Computed values

Crystal, Symmetry, System, Method, Remark, Result, lab value
Ba2O3Zr, "Immm, No. 71", -, r²SCAN+rVV10, -, volume per atom 19 Å³/atom, -
Y2Al3Si, Pmm2, -, r²SCAN, -, incompressibility 75 GPa, -
Heusler AlNi2V, -, neutral vacancy on the nickel sublattice (v_{Ni}), r²SCAN, -, change in net spin moment caused by a single vacancy 0.00 μ_B, -
wurtzite-stannite Cu2Se4SiZn, -, -, HSE06, -, computed minimum vertical gap between the valence and conduction bands 1.73 eV; computed E_gap with SO coupling 1.69 eV, "smallest direct gap = 2.35 eV (wurtz-stannite, 300 K), band gap = 2.15 eV (wurtz-stannite, indirect, E perpendicular to c, extrapolated to 0 K)"
BFe2Ni, "I-4, No. 82", (1 0 1) surface, r²SCAN, -, surface energy γ 2.6 J/m², -
SbSc5Te4, "I4/m, No. 87", (0 0 1) surface, r²SCAN, "on (001), N next to Sc, H to Sb and Sc", NH3 dissociation barrier relative to the adsorbed molecule at the r2SCAN level 1.67 eV; energy barrier for dissociating gaseous NH3 on the surface (r²SCAN) 0.63 eV; r2SCAN transition-state energy for NH3 dissociation 0.631 eV, -
BrF47Mn24, "P1, No. 1", -, r²SCAN+U, -, incompressibility 78 GPa, -
CdIn4P4Se, "R3m, No. 160", (11-20) surface, r²SCAN, -, surface energy γ 0.7 J/m², -
Ag2Al2Te3S, C2, -, r²SCAN+rVV10, -, lowest formation energy of an A_B + B_A antisite defect pair 1.26 eV, -
Ca2AgSbO6, P21/c, -, r²SCAN+rVV10, -, net magnetic moment μ 0.0 μ_B/atom, -
C3Hf4Sn, "P63/mmc, No. 194", -, r²SCAN+rVV10, -, shear modulus μ 136 GPa; Young's modulus 328 GPa, -
AlTaO4, Cmmm, -, HSE06, -, volume per atom 10 Å³/atom, AlTaO4 (C2/m): volume = 11.73 Å³/atom (diffraction)
Mn2Ni, "I4/mmm, No. 139", elements: metals, r²SCAN, -, lowest formation energy of an A_B + B_A antisite defect pair 0.80 eV, -
Ga2La5Ru3, "I213, No. 199", -, r²SCAN, -, formation energy from the elements -0.5 eV per atom, -
Zr3Si, P42/n, (510) surface, GGA-PBEsol, -, work function 3.6 eV, -
CuPt-ordered GaAlAs2, R3m, -, r²SCAN+rVV10, -, formation energy from the elements -0.5 eV per atom, -
Cd2Se3Zn, "Cmc21, No. 36", -, r²SCAN, -, shallow-donor binding energy in the hydrogenic effective-mass approximation 16.2 meV; hydrogenic donor radius 45.2 Å; total (electronic + ionic) dielectric constant ε_0 for screening of a point charge 9.8, -
SnBi, I-4m2, (100) surface, RPBE, -, DFT-RPBE CO adsorption energy -0.02 eV; DFT-RPBE COOH adsorption energy 0.31 eV; E_ads(CO) − E_ads(COOH) (RPBE) -0.33 eV, -
BaSO3, P21/m, -, r²SCAN, -, net magnetic moment μ 0.0 μ_B/atom, -
InIrO4, P21/c, -, r²SCAN+rVV10, -, D_calc 8.81 g/cm3; E_compound − E_competing phases 26 meV atom⁻¹; cohesive energy of the solid 4.88 eV per atom; density of states at the Fermi energy 0.17 per eV per atom, -
CoPdSb2, P-3m1, (10-10) surface, "RPA, on RPBE's structures", -, CO adsorption energy (RPA) -1.09 eV, -
AlGe, "P21/c, No. 14", -, r²SCAN, -, volume per atom 21 Å³/atom, -
Fe13Pt3, Amm2, -, r²SCAN, -, net magnetic moment μ 2.4 μ_B/atom, -
Ca3AuSn3, C2/m, (001) surface, r²SCAN, -, surface energy γ 0.7 J/m², -
Na2AgSc3Se6, P-31m, -, r²SCAN+rVV10, -, volume per atom 22 Å³/atom, -
ordered TiGe0.75Si0.25, "P21/m, No. 11", (0 1 4) surface, the study of adsorption in BEEF-vdW (on RPBE's structures), -, BEEF-vdW ensemble uncertainty in the O adsorption energy 0.28 eV, -
GaNZr2, "P63/mmc, No. 194", -, HSE06, -, D_calc 6.91 g/cm3; E_compound − E_competing phases 40 meV atom⁻¹, -
AlB2-type BaGa2, "P6/mmm, No. 191", -, r²SCAN, -, shear modulus μ 29 GPa; Young's modulus 69 GPa, -
ordered Mg0.5Cd0.5Se, "P-4m2, No. 115", "temperature: 300, carriers: electrons, doping: 19", phonons at Γ and the response to a field (r²SCAN+rVV10), -, static dielectric constant used in AMSET 8.0; ħω_po 29 meV, -
AlCdCuS3, "Cm, No. 8", arsenic substitutional on sulfur (As_{S}), "the study of a defect (r²SCAN, along one configuration coordinate)", -, FWHM of the defect emission band at room temperature 0.22 eV, -
Mn2Ti3O8, C2/m, (100) surface, r²SCAN, -, surface energy γ 0.7 J/m², -
AlB2-type B2V, -, (11-22) surface, r²SCAN, -, surface energy γ 2.4 J/m², -